Simulation summary

Sr2LuBiO6 [Fm-3m, cubic] / r²SCANh+SOC / V/N: 15 Å^3/atom
Be3ZnSeTe3 [Pm, monoclinic] / r2SCAN / calculated density: 5.067 g/cm^3 / nearest-neighbor distance averaged over all atoms: 2.383 Å / length of lattice vector a: 6.934 Å / lattice parameter b: 3.999 Å / lattice constant c: 6.948 Å / angle β between the conventional lattice vectors a and c: 109.5 degrees
SrScSb [P4/nmm, tetragonal] / r2SCAN / V/N: 30 Å^3/atom
Rb2NaInI2Cl2 [P2/m, monoclinic] / HSE06 (remark: doubtful: the cell and its end members may not have kept one structure) / E_mix (ref. Rb2NaInI4 and Rb2NaInCl4, both P2/m): 34.56 meV per atom
ordered Zn1.5Hg0.5WO4 [P1, triclinic], +2.4% uniaxial strain along [001] / r2SCAN / lowest optical phonon frequency at Γ (imaginary shown as negative): 30.08 cm-1 / ⟨ε_∞⟩: 6.042 / orientationally averaged refractive index in the long-wavelength limit: 2.458
Ti2ZrNi4Sb4 [I-42m, tetragonal] / PBEsol / C33: 200.8 GPa / C44: 63.94 GPa / highest Γ-point phonon frequency of the simulation cell: 278.4 cm-1 / ν_H: 0.276 / polycrystalline P-wave velocity: 5.369 km s⁻¹ / aggregate shear-wave velocity V_S: 2.988 km s⁻¹
Al4TeSe2S [Pm] / MACE-MPA-0+D3(BJ) (machine-learned potential) / G_VRH: 14.23 GPa / isotropic Young's modulus in the Voigt–Reuss–Hill (VRH) scheme: 35.68 GPa / ν_H: 0.254
BaAg2SnS4 [I222, orthorhombic], -2.4% uniaxial strain along [010] / r2SCAN / V/N: 25 Å^3/atom [experiment: unstrained BaAg2SnS4 (I222): volume = 24.78 Å³/atom (diffraction)]
CoPt2Al4 [R-3m, rhombohedral] / HSE06 / electronic DOS in a window of about ±0.2 eV centered on the Fermi energy: 0.127 states/eV per atom / G_VRH: 93.35 GPa / isotropic Young's modulus in the Voigt–Reuss–Hill (VRH) scheme: 237.6 GPa / C11: 308.3 GPa / C12: 113.7 GPa / C13: 108.7 GPa
Cu2HgTe2 [Pmmn] / AM05 (remark: doubtful: it includes the strain energy of another functional's geometry) / formation energy per atom: 0.1 eV atom⁻¹
LaNbO4 [P21/c, monoclinic] / r2SCAN (remark: without LO-TO splitting) / highest-frequency Γ mode without LO–TO splitting: 810 cm-1 [experiment: LaNbO4 (C2/c): highest zone-centre phonon = 803 cm⁻¹ (at room temperature, by Raman spectroscopy, on a polycrystal)]
LiGaSe2 [I-42d, tetragonal] / r²SCAN+D3(BJ)-ATM / V/N: 23 Å^3/atom [experiment: LiGaSe2 (Pna21): volume = 22.98 Å³/atom (diffraction)]
Cd3HgSeTe3 [R3m] / Stillinger-Weber (force field) / lowest optical phonon frequency at Γ (imaginary shown as negative): 33.12 cm-1
KHBrI [Pm] / PET-MAD-S 1.6 (machine-learned potential) (remark: without LO-TO splitting) / highest-frequency Γ mode without LO–TO splitting: 1747 cm-1
ordered BeSn0.5Ge0.5As2 [I-4, tetragonal] / r2SCAN (remark: doubtful) / electron effective mass m*: 0.32 m_e
Cu2CdSiSeTe3 [Cm, monoclinic] / HISS / lowest optical phonon frequency at Γ (imaginary shown as negative): 49.35 cm-1
Pd2AgGa [I4/mmm, tetragonal] / PBEsol / lowest optical phonon frequency at Γ (imaginary shown as negative): 123.1 cm-1
Al5P2AsN2 [I-4m2, tetragonal] / HSE06 / V/N: 16 Å^3/atom
ZrAuZn2 [P4/mmm, tetragonal] / HSE06 / calculated band gap: 0.0 eV
Ca2O2BrCl [C2/m] / r²SCAN+D3(BJ) / average bond length from Cl to its 3 closest atoms: 2.714 Å / average bond length from Br to its 3 closest atoms: 2.866 Å
VSe [P-6m2, hexagonal] / BEEF-vdW / lowest optical phonon frequency at Γ (imaginary shown as negative): 284.0 cm-1
C5N4 [R3c, rhombohedral] / r²SCAN+D3(BJ) / length of lattice vector a: 8.772 Å / lattice constant c: 11.40 Å / calculated density: 1.522 g/cm^3 / nearest-neighbor distance averaged over all atoms: 1.185 Å [experiment: a = 9.062, c = 11.625 Å]
Y2ZrZn3 [C2/m, monoclinic] / PBEsol / electronic DOS in a window of about ±0.4 eV centered on the Fermi energy: 0.915 states/eV per atom
PbZn3S2Se2 [Pm], on the lattice of HgZn3S2Se2 / HSE06 / nearest-neighbor distance averaged over all atoms: 2.372 Å / ⟨d_NN⟩ (Pb site, 4-fold coordination): 2.767 Å